Computed values

[HSE06@PBE] Hf2ZrS3Se3, 2D slab: theoretical direct gap Eg,dir = 1.680 eV
[DFT (PBEsol)] SrCaNCl in R3m: average electron effective mass = 0.61 mₑ
[r2SCAN+D3(BJ)] SnReSTe3 in P3m1, at 2 GPa: D(E) averaged from about 0.2 eV below to about 0.2 eV above EF = 0.565 states/eV per atom
[DFT (PBE)] tetragonal La2CoO4 in I4/mmm, spins alternating (101) planes: V/N = 13.4 Å³ per atom [experiment: La2CoO4 (Cmce): volume 13.50 Å³/atom (diffraction)]
[PET-OMat-S (machine-learned potential)] MgCuTe2 in P3m1: V/N = 29.7 Å³ per atom
[DFT (r2SCAN)] ZrS2 in Pca21 (remark: doubtful: it includes the strain energy of another functional's geometry): energy relative to the P21/c phase = 42.54 meV atom⁻¹
[DFT (r2SCAN)] L10 AuCu in P4/mmm, -1% biaxial strain in the (001) plane: V/N = 14.5 Å³ per atom [experiment: unstrained AuCu (P4/mmm): volume 14.39 Å³/atom (diffraction)]
[HSE06@PBE] ordered Hf0.5Zr0.5Si0.5Ge0.5O4 in I-4m2, +3.6% biaxial strain in the (001) plane, other dimensions held: theoretical direct gap Eg,dir = 6.126 eV
[optB86b-vdW] ordered In0.25Ga0.75Se0.5S0.5 in P3m1, at 2 GPa: average electron effective mass = 0.13 mₑ
[MACE-MPA-0 (machine-learned potential)] CrAlHfN3 in I4mm: formation energy = -1.07 eV per atom
[DFT (PBEsol)] Fe9PtPd2 in P4/mmm, -1% biaxial strain in the (001) plane: magnetic moment = 2.09 Bohr magnetons per atom
[DFT (PBEsol)] cubic double perovskite Ba2CaOsO6, +1.5% biaxial strain in the (111) plane: D(E) averaged from about 0.2 eV below to about 0.2 eV above EF = 0.507 states/eV per atom, DOS spin polarization near EF = 67.59 %, maximum local spin moment = 1.134 μB, energy relative to the unstrained structure = 3.695 meV atom⁻¹, average in-plane stress (tensile positive) = 2.894 GPa
[PBE+D3(BJ)] InB7N8 in Imm2: V/N = 10.3 Å³ per atom
[PET-MAD-S 1.6 (machine-learned potential)] HgZn2Sn3P6 in P-4m2, +2% biaxial strain in the (110) plane, other dimensions held: energy relative to the unstrained structure = 8.129 meV atom⁻¹, average in-plane stress (tensile positive) = 2.693 GPa
[EAM (force field)] Ti2CuAl3 in Cm, -1.5% biaxial strain in the (010) plane: V/N = 16.1 Å³ per atom
[rVV10] PdSeS in P21/c, -1% uniaxial strain along [001]: min. optical phonon freq. at Γ (imag. as negative) = 31.15 1/cm